{"formula": "monoclinic ZrNbNi2", "sg": "Pm", "xc": "SCAN", "density of states within about 0.2 eV of the Fermi level [states/eV per atom]": 0.951, "mean Fermi velocity [10⁵ m/s]": 2.089}
{"formula": "trigonal Ag2PbAsI", "sg": "P3m1", "xc": "LDA", "volume [Å³ per atom]": 25.7}
{"formula": "SnGe9Si6", "sg": "P3m1", "case": "+1.2% biaxial strain in the (0001) plane", "xc": "PBEsol", "computed band gap [eV]": 0.00}
{"formula": "CdCl2-type NiCl2", "sg": "R-3m", "xc": "PBE0", "computed band gap [eV]": 4.76, "measured": "band gap 4.7 eV (single crystal, 100 K, photoconductivity)"}
{"formula": "AgAuI2", "sg": "P3m1", "xc": "PBE0@PBE", "computed band gap [eV]": 2.30}
{"formula": "trigonal ordered Al0.5In0.5GaO3", "sg": "P-3m1", "xc": "LAK", "mean electron mass [electron masses]": 0.29}
{"formula": "ordered W0.5Mo0.5S2", "case": "free-standing 2D crystal", "xc": "HSEsol", "remark": "doubtful: the step to a band edge, which was taken from another method's bands, may not hold here", "ionization potential [eV]": 6.14}
{"formula": "hexagonal Cu3N", "sg": "P6322", "case": "same cell size and shape as Ni3N", "xc": "PBE", "computed band gap [eV]": 0.00, "measured": "unstrained Cu3N (phase not stated): optical gap 1.48 eV (powder, direct gap, Cu second phase present)"}